DFT results

| formula | space group | case | experiment | theory | volume [Å^3/atom] |
|---|---|---|---|---|---|
| HfGe2 | Cmcm | +2% uniaxial strain along [001] | unstrained HfGe2 (Cmcm): volume 18.03 Å³/atom (diffraction) | CHGNet 0.3.0 (machine-learned potential) | 18.3 |